DFT results

As measured, MgGeO3 (C2/c) has a volume of 10.88 Å³/atom (293 K, diffraction). Within rigid-ion Morse (force field), monoclinic MgGeO$_{3}$ (space group C2/m) is found to have a volume of 11 Å³ per atom.

In experiments on K2Se3 (Cmc21), the volume is 30.89 Å³/atom (diffraction). orthorhombic K$_{2}$Se$_{3}$ (space group Cmc2$_{1}$) was studied in LDA, where its volume equals 27 Å³ per atom.

trigonal ordered Cd$_{0.5}$Zn$_{0.5}$Se (space group P3m1) was studied in LDA, where its volume equals 24 Å³ per atom.

Within MACE-MPA-0+D3(BJ) (machine-learned potential), triclinic Al$_{2}$Ga$_{2}$InYN$_{6}$ (space group P1) is found to have a volume of 13 Å³ per atom.

rhombohedral ordered Ge$_{0.25}$Si$_{0.75}$ (space group R$\bar{3}$) was studied in r²SCAN, where its volume equals 19 Å³ per atom.

Within PBEsol, orthorhombic In$_{2}$BAs$_{3}$ (space group Imm2) is found to have a volume of 22 Å³ per atom.

Measurements on PdF2 (P42/mnm) find a volume of 13.64 Å³/atom (diffraction). Within PET-MAD-S 1.6 (machine-learned potential), rutile-type PdF$_{2}$ (space group P4$_{2}$/mnm) is found to have a volume of 13 Å³ per atom.

Within r2SCAN+D3(BJ), Bi2OS2 (space group P4/nmm) is found to have a volume of 22 Å³ per atom.

Within r²SCAN, In4PN3 (space group P-43m) is found to have a volume of 18 Å³ per atom.

rhombohedral ordered Mg$_{0.25}$Zn$_{0.75}$Sn$_{0.5}$Si$_{0.5}$O$_{3}$ (space group R3) was studied in MACE-MPA-0+D3(BJ) (machine-learned potential), where its volume equals 10 Å³ per atom.

Experiment gives LuTaO4 (P2/c) a volume of 11.92 Å³/atom (diffraction). LuTaO4 (space group Cmmm) was studied in PBEsol, where its volume equals 13 Å³ per atom.

tetragonal Ga$_{2}$InSb$_{3}$ (space group I$\bar{4}$m2) was studied in PET-OMat-S (machine-learned potential), where its volume equals 32 Å³ per atom.

In experiments on CeO2 (Fm-3m), the volume is 13.19 Å³/atom (295 K, diffraction). Within SevenNet-l3i5 (machine-learned potential), ceria (CeO$_{2}$) is found to have a volume of 14 Å³ per atom.

Within EAM (force field), trigonal Al$_{3}$CuNi (space group P3m1) is found to have a volume of 16 Å³ per atom.

Experiment gives ZnLiN (F-43m) a volume of 9.67 Å³/atom (diffraction). Within PBE, Nowotny–Juza ZnLiN is found to have a volume of 10 Å³ per atom.

Within MACE-MPA-0 (machine-learned potential), orthorhombic Al$_{8}$Cu$_{4}$NiCoPt$_{2}$ (space group Fmm2) is found to have a volume of 13 Å³ per atom.

triclinic Hg$_{5}$Zn$_{4}$S$_{3}$Te$_{6}$ (space group P1) was studied in PET-OMat-S (machine-learned potential), where its volume equals 30 Å³ per atom.

In experiments on PdS2 (Pbca), the volume is 18.99 Å³/atom (diffraction). pyrite-type PdS$_{2}$ was studied in PET-OMAD-S (machine-learned potential), where its volume equals 17 Å³ per atom.

trigonal ordered TlAlS$_{0.5}$Se$_{1.5}$ (space group P3m1) was studied in r2SCAN+D3(BJ), where its volume equals 27 Å³ per atom.

In the lab, YMg2 (P63/mmc) shows a volume of 25.65 Å³/atom (diffraction). YMg$_{2}$ Laves phase was studied in PET-OMat-S (machine-learned potential), where its volume equals 26 Å³ per atom.

trigonal Al$_{2}$GaPAs$_{2}$ (space group P3m1) was studied in PET-OMat-S (machine-learned potential), where its volume equals 23 Å³ per atom.

Within SevenNet-0 (machine-learned potential), rhombohedral ordered Mg$_{0.5}$Zn$_{0.5}$TiO$_{3}$ (space group R3) is found to have a volume of 11 Å³ per atom.

Within PBE, cubic ordered K$_{0.75}$Rb$_{0.25}$H (space group Pm$\bar{3}$m) is found to have a volume of 24 Å³ per atom.

Within PBEsol, monoclinic ordered MgS$_{0.6}$Se$_{0.4}$ (space group Cm) is found to have a volume of 24 Å³ per atom.

Measurements on Si (Fd-3m) find a volume of 20.02 Å³/atom (298 K, diffraction). Within PBEsol, diamond cubic Si (space group Fd-3m) is found to have a volume of 20 Å³ per atom.

Within PBEsol, monoclinic ordered Sn$_{0.25}$Ge$_{0.25}$Si$_{0.5}$O$_{2}$ (space group Pm) is found to have a volume of 9 Å³ per atom.

Within PBE, tetragonal PtLaGe (space group I4$_{1}$md) is found to have a volume of 23 Å³ per atom.

In2PAs (space group R3m) was studied in PBEsol, where its volume equals 27 Å³ per atom.

In2Ga2N3As (space group Cm) was studied in PET-OMAD-S (machine-learned potential), where its volume equals 16 Å³ per atom.

monoclinic ordered Hf$_{0.75}$Zr$_{0.25}$SSe (space group Pm) was studied in PET-MAD-S 1.6+D3(BJ) (machine-learned potential), where its volume equals 24 Å³ per atom.

rhombohedral TaSiC$_{2}$ (space group R3m) was studied in PBEsol, where its volume equals 12 Å³ per atom.

Experiment gives NiSi2 (Fm-3m) a volume of 13.17 Å³/atom (diffraction). Within optB88-vdW, cubic NiSi$_{2}$ (space group Fm$\bar{3}$m) is found to have a volume of 14 Å³ per atom.